Simulation summary

Compound & Space group & System & Method & Remark & Result & experimental value \\
\hline
Ba2AuAg3Sn4 & P-4m2 & - & DFT-PBEsol & - & DOS within ~0.4 eV of EF 0.473 states/eV per atom & - \\
Br1 Cl2 H1 Rb4 & P2/m & V(Rb)[0] defect (next to 2 Br, 3 Cl and 1 H), 32-atom supercell, elemental reference states & DFT-r2SCAN & - & formation energy 3.69 eV & - \\
Eu1 O2 Rb1 & R-3m & V(Eu)[0] defect, 28-atom supercell, elemental reference states & PET-OMat-S (machine-learned potential) & - & formation energy 8.46 eV & - \\
Ag1 Br6 Fr2 Lu1 & I4/mmm & S(Br) defect, 1 in every 18 substituted & SCAN+rVV10 & - & net μ_spin per cell 1 μ_B; maximum spin magnetic moment on a single atom 0.463 μ_B & - \\
RhTeBr & R3m & - & HISS & - & me* 0.51 m0 & - \\
Ca3 Cr1 N3 & Cmcm & - & DFT-r2SCAN & - & DOS within ~0.4 eV of EF 0.134 states/eV per atom; near-EF spin polarization 64.41 %; maximum spin magnetic moment on a single atom 0.779 μ_B & - \\
As4 Ca1 Pd6 & P-6m2 & Si(As) defect (9-fold site), 1 in every 12 substituted & DFT-r2SCAN & - & DOS within ~0.4 eV of EF 0.494 states/eV per atom & - \\
Mg1 O2 Zn1 & P-421m & V(Zn)[0] defect (site 1 of 2), 32-atom supercell, elemental reference states & DFT-PBEsol & doubtful: the cell isn't fully relaxed & formation energy 5.92 eV & - \\
Au4 In1 Si1 & P-1 & - & DFT-HSE06 & doubtful: it includes the strain energy of another functional's geometry & enthalpy of formation -0.01 eV/atom & - \\
Al1 Hf2 Nb1 & Cmcm & Nb(Hf)[0] defect, 32-atom supercell, elemental reference states & DFT-r2SCAN & - & formation energy 0.06 eV & - \\
Pt1 S6 Ta2 & C2/m & free-standing 2D crystal, 2 layers thick & DFT-r2SCAN & - & WF 5.65 eV & - \\
Cd1 Se1 & Pmmn & - & Stillinger-Weber (force field) & - & V/N 32.4 A^3/atom & Cd1 Se1 (P63mc): volume 28.05 Å³/atom (diffraction) \\
Al2 Cu2 S3 Te1 & C2 & - & DFT-r2SCAN & - & V/N 20.3 A^3/atom & - \\
Ag1 Ge2 La2 Pd1 & P-6m2 & Au(Ag) defect, 11.1% Au doping & TASK & - & DOS within ~0.4 eV of EF 0.526 states/eV per atom & - \\
C4 Hg1 Mn1 N4 Se4 & P1 & - & LC-ωPBE & - & computed largest Eg near the Fermi energy 8.047 eV; computed HOMO-LUMO gap 8.047 eV; maximum spin magnetic moment on a single atom 4.209 μ_B & - \\
W2B & I4/mcm & Ga substituting for W, 1 in 16 & AM05 & - & DOS within ~0.4 eV of EF 0.492 states/eV per atom & - \\
Co1 O2 & - & Pd(Co) defect in a sheet, 1 in every 12 substituted & BEEF-vdW & - & WF 8.05 eV & - \\
double perovskite La2CoPtO6 & - & H(i)[0] defect, 40-atom supercell, elemental reference states & DFT-r2SCAN & - & formation energy 1.23 eV & - \\
Ni2Cu13 & P-1 & (100) surface, 8.1 Å film & DFT-PBEsol & - & DOS within ~0.2 eV of EF 0.465 states/eV per atom & - \\
Al6 Ir3 Rh1 & P3m1 & Rh(Al)[0] defect (site 5 of 6), 30-atom supercell, elemental reference states & PET-OMat-S (machine-learned potential) & - & formation energy 2.21 eV & - \\
GaSnTe & R-3m & sheet, 1 layer & HSE12 & doubtful & computed smallest direct gap 0.224 eV & - \\
Co4 Fe1 Pt5 & Pmmm & (110) surface, film 4.3 angstroms in thickness & DFT-r2SCAN & - & avg. NN distance rNN 2.557 Å; film thickness (nucleus to nucleus) 2.292 Å; closest atom–atom distance 2.546 Å & - \\
Ca2 Pd3 Pt1 Si4 & C222 & - & DFT-r2SCAN & - & lattice parameter a 5.834 Å; b-axis length 5.875 Å; c-axis lattice parameter 10.14 Å & - \\
Ag1 As1 S1 & Pnma & (001) surface, film 14.8 angstroms in thickness & DFT-r2SCAN & - & avg. NN distance rNN 2.290 Å; film thickness (nucleus to nucleus) 13.91 Å; closest atom–atom distance 2.127 Å & - \\